{"formula": "cubic perovskite BaZrO₃", "case": "uniaxial [111] strain of +2.4%", "xc": "PET-MAD-S 1.6 (machine-learned potential)", "atomic volume [Å^3/atom]": 15.0, "measured": "unstrained BaZrO3 (Pm-3m): volume = 14.73 Å³/atom (diffraction)"}
{"formula": "SnGeTe₄", "sg": "Cmc2₁, orthorhombic", "xc": "LDA+SOC", "mean density of states in a window of roughly ±0.4 eV centred on EF [states/eV per atom]": 0.457}
{"formula": "PtRuGeSi", "sg": "Pmc2₁, orthorhombic", "xc": "PBE", "atomic volume [Å^3/atom]": 15.1}
{"formula": "TaGeSi", "sg": "Fdd2, orthorhombic", "case": "uniaxial [100] strain of +0.5%", "xc": "PBEsol", "atomic volume [Å^3/atom]": 15.2}